Computed values

Sn4SeTe3 (Pmmm); DFT (r2SCAN); atomic volume 31.0 Å^3/atom
LaBN2 (R-3m), -1.5% biaxial strain in the (10-10) plane; vdW-DF-C09; atomic volume 16.4 Å^3/atom; vs expt.: unstrained LaBN2 (P-1): volume 12.64 Å³/atom (diffraction)
LiHgCl3 (C2/m); optB88-vdW; atomic volume 24.2 Å^3/atom
WTiRuNi (Pmmm, #47); HISS; atomic volume 13.6 Å^3/atom
Ag2GaBO4 (I-4), -0.75% biaxial strain in the (001) plane; DFT (r2SCAN); atomic volume 11.2 Å^3/atom
BeZnGeSiAs$_{4}$ (I-4, #82); DFT (PBEsol); atomic volume 20.5 Å^3/atom
YAgSe$_{2}$ (C2/m, #12), (010) biaxial strain, ε = -1%; DFT (PBEsol); atomic volume 24.5 Å^3/atom
Ca$_{2}$Fe$_{2}$OS$_{2}$F$_{2}$ (I4/mmm, #139); DFT (PBEsol); atomic volume 13.8 Å^3/atom
WC-type zirconium monosulfide (P-6m2, #187); DFT (r2SCAN); atomic volume 17.9 Å^3/atom; vs expt.: ZrS (P4/nmm): volume 19.88 Å³/atom (diffraction)
MoTaSe$_{4}$ (P-6m2, #187); rVV10; atomic volume 22.1 Å^3/atom
Sr$_{4}$PbTe$_{5}$ (I4/mmm, #139); r²SCAN+SOC; atomic volume 37.2 Å^3/atom
LaBi$_{2}$As (C2/m, #12); HISS; atomic volume 28.1 Å^3/atom